Computed values

rutile (titanium dioxide)
functional: r²SCAN+U
modulus of rigidity: 120 GPa
Young's modulus: 308 GPa
measured: shear modulus 111 GPa (rutile), Young's modulus 283 GPa (rutile, ceramic)

CuBeInS$_3$ (space group Cc, No. 9)
functional: an optimally tuned hybrid with spin-orbit coupling
calculated band gap: 2.29 eV

TlGdCu$_2$F$_8$ (space group I422, No. 97)
functional: r2SCAN
calculated minimum direct band gap: 1.88 eV

Rb2LiP (space group Cmcm)
functional: LAK
calculated band gap: 1.42 eV

IrTcF8 (space group C2/c)
functional: a study of an altermagnet's splitting in HSE06 (with r²SCAN's k-mesh correction)
average altermagnetic spin splitting (HSE06): 0.021 eV

ordered K$_{0.4}$Na$_{2.6}$Bi (space group I4/mmm, No. 139)
functional: r²SCAN+rVV10
bulk modulus B: 21 GPa

TiW$_3$O$_8$ (space group P1, No. 1)
functional: r2SCAN
E$_{form}$: -2.35 eV atom⁻¹

MnNb$_2$S$_4$ (space group Pc, No. 7)
functional: r²SCAN+rVV10
theoretical density: 4.98 g/cm^3
cohesive energy: 5.50 eV atom⁻¹
measured: Mn0.5NbS2 (alloy, hexagonal): density 4.71 g/cm³

LaRh2P2 (space group P4/nmm)
functional: r2SCAN
theoretical density: 7.96 g/cm^3
decomposition energy (negative if stable): 2 meV atom⁻¹
cohesive energy: 5.55 eV atom⁻¹
N(E$_F$): 0.50 per eV per atom

GdPdCd (space group P-62m)
functional: PBE
net magnetization: 0.00 μB per atom
measured: net moment 2.43 μB/atom (give or take 0.1, in a field of 5 T, at 4.2 K, by magnetisation measurements)

VFeIrBe (space group F-43m, No. 216)
functional: r2SCAN
net magnetization: 0.00 μB per atom

NaCu$_3$S$_2$ (space group P2$_1$/m, No. 11)
functional: HSE06
calculated band gap: 1.95 eV